Simulation summary

orthorhombic zinc germanate (Zn$_{2}$GeO$_{4}$) [Imma], on the lattice of Zn2ZrO4
functional: HSE06 hybrid DFT
calculated E$_{gap}$: 2.6 eV
lab value: unstrained Zn2GeO4 (R-3): band gap 4.68 eV

trigonal barium zincate (BaZnO$_{2}$) [P3$_{1}$21], -2.4% uniaxial strain along [0001]
functional: r2SCAN+SOC
calculated E$_{gap}$: 2.9 eV

monoclinic MgPt$_{2}$Ni [C2/m]
functional: rev-vdW-DF2
magnetic moment per atom: 0.1 Bohr magnetons per atom

hexagonal SrHgSi [P6$_{3}$/mmc], +2.4% uniaxial strain along [0001], other dimensions held
functional: PET-MAD-S 1.6 (machine-learned potential)
lowest zone-center optical phonon frequency (negative if imaginary): 38.77 cm⁻¹

monoclinic KHF [C2/m]
functional: PBEsol+D4
remark: without LO-TO splitting
highest phonon wavenumber at q = 0 (without LO–TO splitting): 3987 cm⁻¹

cubic ScNi [Pm$\bar{3}$m]
functional: DFT (PBEsol)
density of states within about 0.2 eV of the Fermi energy: 0.667 states/eV per atom
average Fermi velocity: 5.863 10⁵ m/s

trigonal LaPbSbO$_{6}$ [P312], -1% biaxial strain in the (11-20) plane
functional: DD-RSH-CAM
calculated lowest direct bandgap: 5.110 eV

Cu2SnTe3 [Imm2], +3% biaxial strain in the (010) plane, other dimensions held
functional: DFT (PBEsol)
remark: without LO-TO splitting
highest phonon wavenumber at q = 0 (without LO–TO splitting): 169 cm⁻¹

Hf2PdN [R3m]
functional: BLYP
density of states within about 0.2 eV of the Fermi energy: 0.697 states/eV per atom
average Fermi velocity: 2.720 10⁵ m/s

monoclinic SnSi$_{4}$Ge$_{2}$C$_{3}$ [Cm]
functional: DFT-LDA
remark: doubtful: it includes the strain energy of another functional's geometry
excess enthalpy over a mechanical mixture of Imm2 SnSi$_{4}$Ge$_{5}$ and Imm2 SnSi$_{4}$C$_{5}$: 287.8 meV atom⁻¹

tetragonal Ti$_{2}$Pt [I4/mmm]
functional: GAM
(ρλ)_ab: 9.402 10⁻¹⁶ Ω m²
c-axis resistivity–mean free path product: 15.58 10⁻¹⁶ Ω m²

monoclinic scandium tantalate (ScTaO$_{4}$) [P2$_{1}$/c]
functional: r2SCAN meta-GGA
average electron effective mass: 0.69 m0

orthorhombic strontium peroxide (SrO$_{2}$) [Pna2$_{1}$], on the lattice of CaO2
functional: BEEF-vdW
calculated E$_{gap}$: 4.0 eV

gamma''-NbNi3 [I4/mmm], +1% uniaxial strain along [001]
functional: HSE06 hybrid DFT
density of states within about 0.2 eV of the Fermi energy: 0.273 states/eV per atom
average Fermi velocity: 6.006 10⁵ m/s
strain energy per atom: 0.811 meV atom⁻¹
longitudinal stress in uniaxial tension (+) or compression (−): 2.241 GPa

rhombohedral vanadium(III) oxide
functional: r2SCAN meta-GGA
average volume per atom: 10 Å³ per atom
lab value: volume 9.86 Å³/atom (diffraction)

tetragonal CuPdAs [P4/nmm]
functional: HISS
remark: without LO-TO splitting
highest phonon wavenumber at q = 0 (without LO–TO splitting): 200 cm⁻¹

trigonal silver aluminium sulfide (AgAlS$_{2}$) [P3m1]
functional: DSH
calculated E$_{gap}$: 3.0 eV
lab value: AgAlS2 (I-42d): band gap 3.19 eV (single crystal, 300 K, thermoreflectance)

orthorhombic Ti$_{2}$MoSn [Ama2]
functional: HSE06 hybrid DFT
density of states within about 0.2 eV of the Fermi energy: 0.872 states/eV per atom

tetragonal Au$_{4}$Co$_{3}$ [I4/mmm]
functional: r2SCAN meta-GGA
remark: doubtful: it relaxed to a cell whose proportions differ from the given one's by over 8%; without LO-TO splitting
highest phonon wavenumber at q = 0 (without LO–TO splitting): 267 cm⁻¹

tetragonal BaMgSbF [P4/nmm]
functional: r2SCAN meta-GGA
static dielectric constant ε$_{0}$: 14

trigonal Pb$_{2}$SiGeC$_{2}$ [P3m1]
functional: r2SCAN meta-GGA
remark: doubtful: the cell and its end members may not have kept one structure
excess enthalpy over a mechanical mixture of P3m1 Pb$_{2}$SiGe$_{3}$ and P3m1 Pb$_{2}$SiC$_{3}$: -71.71 meV atom⁻¹

tetragonal SrCu$_{2}$O$_{2}$ [I4$_{1}$/amd]
functional: r2SCAN meta-GGA
lowest zone-center optical phonon frequency (negative if imaginary): 49.69 cm⁻¹
direction-averaged lattice contribution to the thermal conductivity at 300 K: 2.860 W/m·K
κ$_{lat}$ ⊥ c at 300 K: 2.684 W/m·K
c-axis κ$_{lat}$ at 300 K: 3.213 W/m·K
directionally averaged lattice thermal conductivity at 300 K without isotope scattering: 2.875 W/m·K

orthorhombic Co$_{2}$InB$_{2}$ [Cmmm]
functional: r2SCAN meta-GGA
enthalpy of formation: 0.0 eV per atom

Ta3Nb5Mo4 [I4/mmm]
functional: optB88-vdW
density of states within about 0.4 eV of the Fermi energy: 0.983 states/eV per atom

hexagonal Ca$_{3}$BSbO$_{3}$ [P6$_{3}$/mmc]
functional: r2SCAN meta-GGA
lowest zone-center optical phonon frequency (negative if imaginary): 74.76 cm⁻¹
direction-averaged lattice contribution to the thermal conductivity at 300 K: 2.815 W/m·K
κ$_{lat}$ ⊥ c at 300 K: 2.609 W/m·K
directionally averaged lattice thermal conductivity at 300 K without isotope scattering: 2.847 W/m·K

orthorhombic Ta$_{5}$Nb [Cmmm]
functional: HSE06 hybrid DFT
average volume per atom: 18 Å³ per atom

tetragonal InAl$_{2}$PAs$_{2}$ [I$\bar{4}$m2]
functional: GFN1-xTB (tight binding)
polycrystalline shear modulus in the Voigt-Reuss-Hill approximation: 16.49 GPa
Hill-averaged Young's modulus: 45.59 GPa
elastic modulus C$_{11}$: 99.44 GPa
elastic modulus C$_{12}$: 41.21 GPa
elastic modulus C$_{13}$: 54.97 GPa
elastic modulus C$_{33}$: 81.44 GPa

trigonal InMnVBr$_{6}$ [P312]
functional: DFT (PBEsol)
average volume per atom: 29 Å³ per atom

PtAu3 [C2/m], +2.4% biaxial strain in the (001) plane, other dimensions held
functional: DFT-LDA
average Fermi velocity: 7.329 10⁵ m/s

Si [Ia-3], -1% biaxial strain in the (111) plane
functional: HSE06 hybrid DFT
calculated E$_{gap}$: 0.0 eV
lab value: unstrained Si (BC8, Ia-3): band gap 0.03 eV (direct)

orthorhombic Ag$_{4}$Al [Cmmm]
functional: PET-OMat-S (machine-learned potential)
polycrystalline shear modulus in the Voigt-Reuss-Hill approximation: 20.70 GPa
Hill-averaged Young's modulus: 56.93 GPa
Voigt-Reuss-Hill Poisson ratio ν$_{VRH}$: 0.375
polycrystalline longitudinal sound velocity: 3.579 km s⁻¹
polycrystalline transverse sound velocity: 1.599 km s⁻¹
Debye temperature Θ$_{D}$ from the average sound velocity: 202.0 K

rhombohedral Ag$_{2}$SnCdCl$_{6}$ [R3]
functional: DFT-LDA
average electron effective mass: 0.83 m0